Simulation summary

compound	space group	system	functional	result	experiment
BaAl2S4	Ama2	-	an optimally tuned hybrid (PBE-based, with a spin-orbit correction)	calculated E_g^dir − E_g (optimally tuned hybrid) 0.13 eV	-
CaYH5	P4/mmm	-	r2SCANh	formation energy -0.66 eV atom⁻¹	-
GdPd6Bi	Fm-3m	-	r²SCAN	formation energy -0.52 eV atom⁻¹	-
CaC2	Pnma	-	r²SCAN	atomic volume 16.1 Å3/atom	CaC2 (P-1): volume 16.32 Å³/atom (diffraction)
rock-salt MgSe	Fm-3m	-	diffusion Monte Carlo on cohesion (with LDA's fixed nodes, against r2SCAN)	diffusion Monte Carlo correction to the cohesive energy -0.05 eV atom⁻¹	-
RbVWCl6	Cm	-	r2SCAN+U+rVV10	magnetization M 0.00 μ_B/atom	-
CsPb2InSe4	Cmcm	-	r2SCAN+rVV10	magnetization M 0.00 μ_B/atom	-
Co2BeGe2	I4/mmm	-	r²SCAN	elastic shear modulus 74 GPa; elastic modulus (E) 192 GPa	-
RbMoS2	R-3m	-	r²SCAN	magnetization M 0.00 μ_B/atom	-
ordered MnSe0.5S0.5	R-3m	-	r2SCAN+rVV10	atomic volume 18.3 Å3/atom	-
Ni3Al6Si	I4/mmm	-	r²SCAN	formation energy -0.40 eV atom⁻¹	-
CsAg3S2	R-3m	-	r²SCAN	formation energy -0.42 eV atom⁻¹	-
MgMn6In2Ga2Sn2	P6/mmm	transition: Néel	r2SCAN disordered spins	molecular-field Néel point from a spin-disorder calculation 648 K	-
Cs3Co2S5	C2/m	-	r²SCAN	D_calc 3.57 g cm⁻³; decomposition energy (negative if stable) 36 meV per atom; cohesive energy 3.51 eV atom⁻¹	-
GdMgCo4	F-43m	-	r²SCAN	site magnetic moment (max.) 7.32 Bohr magnetons; magnetic polarization J 0.21 T; magnitude of the spin polarisation of the Fermi-level density of states 71 %; energy advantage of parallel spin alignment over the best alternative arrangement -77 meV per magnetic atom	-
Sr3Al2P4	C2/c	-	r²SCAN	formation energy -1.19 eV atom⁻¹	-
RhPdSi	Pnma	-	r²SCAN	calculated energy band gap 0.00 eV	-
perovskite KNiF3	-	-	GGA-PBE	D_calc 3.84 g cm⁻³; cohesive energy 4.02 eV atom⁻¹	density 3.986 g/cm³ (cubic perovskite, 298 K, X-ray density)
CaAl2C2	P-3m1	-	HSE	magnetization M 0.00 μ_B/atom	-
Eu2HIF2	P-3m1	-	r2SCAN+rVV10	formation energy -2.71 eV atom⁻¹	-
FeSbO4	I41md	-	r2SCAN+U	calculated energy band gap 1.87 eV	-
Tl2MnGeSe4	I-42m	-	r2SCAN+rVV10	atomic volume 26.2 Å3/atom	-
Na2MnF4	P1	-	r²SCAN	D_calc 3.25 g cm⁻³; decomposition energy (negative if stable) 30 meV per atom; cohesive energy 4.18 eV atom⁻¹	-
Rb2Ag4S3	C2/m	-	r²SCAN	formation energy -0.60 eV atom⁻¹	-
LiRh2Zn	Fm-3m	-	r²SCAN	atomic volume 12.8 Å3/atom	-
perovskite YRuO3	-	-	a study of an altermagnet's splitting in HSE06 (with r2SCAN+rVV10's k-mesh correction)	average altermagnetic spin splitting (HSE06) 0.022 eV	-
Y3InB	Pm-3m	(110) surface	r²SCAN	surface energy per unit area 1.17 J/m²	-
Cs2GeO3	Cmcm	-	r2SCAN+U	magnetization M 0.00 μ_B/atom	-
AgHgSCl	Pmma	-	HSE	calculated energy band gap 2.68 eV	-
LuAlTeO6	P312	-	HSE	magnetization M 0.00 μ_B/atom	-
CsMnVF6	Imma	-	r²SCAN	atomic volume 16.5 Å3/atom	-
CsFe(CO3)2	I-42d	-	r²SCAN	atomic volume 16.1 Å3/atom	-